Calculated properties

PtCo3Al4 (P4/mmm) | PET-OMat-S (machine-learned potential) | volume per atom: 12.4 A^3/atom
La2Rh2Au (Cmmm) | MACE-MPA-0 (machine-learned potential) | volume per atom: 23.5 A^3/atom
Li$_2$CaAg$_2$As$_2$ (R$\bar{3}$m, no. 166) | PET-OMat-S (machine-learned potential) | volume per atom: 19.1 A^3/atom
Ge$_2$S$_2$SeTe (Pm, no. 6) | r2SCAN+D3(BJ) | volume per atom: 22.9 A^3/atom
Co$_5$NiB$_2$ (C2, no. 5) | DFT (PBEsol) | volume per atom: 8.9 A^3/atom
Ca$_2$Pd$_2$Ga (C2/c, no. 15) | r2SCAN meta-GGA | volume per atom: 21.3 A^3/atom
Sn$_3$Sb$_6$Te$_{11}$Se (Cm, no. 8) | r2SCAN+rVV10 | volume per atom: 32.3 A^3/atom
MgY$_2$Zn$_3$Cd (Cm, no. 8) | PET-MAD-S 1.6 (machine-learned potential) | volume per atom: 20.9 A^3/atom
Al$_4$Co (C2/m, no. 12) | PET-OMat-S (machine-learned potential) | volume per atom: 15.0 A^3/atom
CsSrSb (P4/nmm, no. 129) | r2SCAN+D4 | volume per atom: 47.9 A^3/atom
Al$_3$Ga$_5$P$_4$As$_4$ (P$\bar{1}$, no. 2) | r2SCAN meta-GGA | volume per atom: 17.8 A^3/atom
Zn$_6$S$_5$Te (C2, no. 5) | Stillinger-Weber (force field) | volume per atom: 21.3 A^3/atom
Zr$_4$NiS$_8$ (C2/m, no. 12) | PET-OMat-S (machine-learned potential) | volume per atom: 20.3 A^3/atom
Mg4Co3RhSi2 (Amm2) | r2SCAN meta-GGA | volume per atom: 14.5 A^3/atom
Y$_8$Zn$_2$In (C2/m, no. 12) | PET-MAD-S 1.6 (machine-learned potential) | volume per atom: 27.9 A^3/atom
MgInBr$_3$ (Pnma, no. 62) | PET-OMAD-S (machine-learned potential) | volume per atom: 27.7 A^3/atom; vs measured: volume 28.69 Å³/atom (diffraction)
Li$_2$PtH$_6$ (lithium hexahydridoplatinate(IV)) (Fm$\bar{3}$m, no. 225) | HSE06 hybrid DFT | volume per atom: 8.3 A^3/atom
Sr$_8$RhAu$_2$ (C2/m, no. 12) | r2SCAN+SOC | volume per atom: 41.0 A^3/atom
Ta$_3$MoGa$_2$C$_2$ (P3m1, no. 156) | PET-MAD-S 1.6 (machine-learned potential) | volume per atom: 13.9 A^3/atom
W3Sn (Pm-3n) | DFT (PBEsol) | volume per atom: 16.5 A^3/atom
CaSb (P6$_3$/mmc, no. 194) | BEEF-vdW | volume per atom: 33.4 A^3/atom
AgTaSe$_3$ (Cmcm, no. 63) | PET-OMAD-S (machine-learned potential) | volume per atom: 20.6 A^3/atom
Cs$_2$K$_2$HgSb$_2$ (R$\bar{3}$m, no. 166) | DFT (PBEsol) | volume per atom: 48.4 A^3/atom
CaLaRh$_4$In$_2$ (P$\bar{6}$m2, no. 187) | r2SCAN meta-GGA | volume per atom: 20.4 A^3/atom
NiNbO$_4$ (C2/m, no. 12) | r2SCAN+rVV10 | volume per atom: 11.8 A^3/atom
La$_5$Ga$_2$ (Ibam, no. 72) | MACE-MPA-0 (machine-learned potential) | volume per atom: 30.3 A^3/atom
MgZn2O3 (C2221) | HSE06 hybrid DFT | volume per atom: 11.9 A^3/atom
Zr$_2$Ge (I4/mcm, no. 140) | PET-MAD-S 1.6 (machine-learned potential) | volume per atom: 20.2 A^3/atom
In2Ga2ZnCuO8 (Pm) | SevenNet-l3i5 (machine-learned potential) | volume per atom: 12.1 A^3/atom
V4Rh4Co (I4/mmm) | MACE-MPA-0 (machine-learned potential) | volume per atom: 13.4 A^3/atom
Sc$_4$TiO$_4$Se$_4$ (C2/m, no. 12) | DFT (PBEsol) | volume per atom: 16.1 A^3/atom
Co$_2$GaAl (Fm$\bar{3}$m, no. 225) | DFT (PBEsol) | volume per atom: 11.3 A^3/atom